## trigonal Te in P3121, +2% biaxial strain in the (0001) plane, other dimensions held
PBE+D4 results
E(ε) − E(0): 5.131 meV/atom
average in-plane normal stress (+ tensile, − compressive): 1.152 GPa

## InZnScO₄ in R3m, strained +3% in shear between [0001] and [112̄0]
GGA-PBEsol results
average nearest-neighbor distance: 2.024 angstrom
shortest O–neighbor distance in the first coordination shell: 1.958 angstrom
distance from O to its farthest first-shell neighbor: 2.239 angstrom

## gallium(III) phosphide (GaP)
r²SCAN+D3(BJ)-ATM results
remark: without LO-TO splitting
highest optical phonon frequency at Γ: 364 1/cm
observed: highest zone-centre phonon 367 cm⁻¹ (zinc blende, Raman spectroscopy)

## FeCoB2 in P21/m, +1.6% biaxial strain in the (001) plane
GGA-PBE results
distance from B to its farthest first-shell neighbor: 1.840 angstrom
lattice strain perpendicular to the (001) planes: -1.748 %

## Pb₆SeTe₅ in P3̄m1, +1% [112̄0] uniaxial strain
r²SCAN results
remark: doubtful
hole eff. mass (directional harmonic avg.): 0.129 m₀

## ordered Zr₀.₅Ti₀.₅N in C2/m
GGA-PBE results
remark: doubtful: it includes the strain energy of another functional's geometry
ΔHf: -1.67 eV per atom

## PbZrBa₂O₆ in Fm3̄m
GGA-PBEsol results
ΔHf: -2.58 eV per atom

## GeSiN₂O in P2₁
GGA-PBE results
lattice constant a: 5.410 angstrom
unit cell dimension b: 5.027 angstrom
cell parameter along the c axis: 5.429 angstrom
calculated density: 3.643 g cm⁻³
average nearest-neighbor distance: 1.707 angstrom
angle β between the conventional lattice vectors a and c: 116.7 deg